Calculated properties

Crystal	Space group	Method	Average volume per atom [A^3/atom]	observed
Au2Zn	I4/mmm	PBEsol	15.9	-
TiF2	R3m	PET-MAD-S 1.6+D3(BJ) (machine-learned potential)	11.6	TiF2 (Fm-3m): volume = 11.42 Å³/atom (diffraction)